Simulation summary

r²SCAN gives Ta2Pd9Ag (P4/mmm) a bulk modulus B0 of 194 GPa.

r²SCAN gives PbSb2O6-type CaSb2O6 (P-31m) a bulk modulus B0 of 110 GPa.

r²SCAN predicts that Mn₂Fe₃Ga₃ (Cmmm) has a bulk modulus B0 of 134 GPa.

r²SCAN gives Sc₂Rh₃Ga (R-3m) a bulk modulus B0 of 162 GPa.

r²SCAN gives Sr3TeO4I2 (Amm2) a bulk modulus B0 of 37 GPa.

r²SCAN gives Y₄InS₂ (Cmcm) a bulk modulus B0 of 76 GPa.

r²SCAN gives α-Sr₂VO₄ (I4/mmm) a bulk modulus B0 of 148 GPa. Experimentally, Sr2VO4 (I4/mmm) has a bulk modulus of 135 GPa (powder, Vinet fit).

r²SCAN gives Cu₆SnWS₈ (P-4m2) a bulk modulus B0 of 82 GPa.

r²SCAN predicts that Sr₃Ag₂Ga₉ (Immm) has a bulk modulus B0 of 57 GPa.

r2SCAN+rVV10 gives Ba2CaAs2 (Cmcm) a bulk modulus B0 of 35 GPa.

r2SCAN+rVV10 predicts that Ac₂MnO₅ (Pnma) has a bulk modulus B0 of 137 GPa.

r²SCAN gives Ta₃Al (Pm-3n) a bulk modulus B0 of 186 GPa.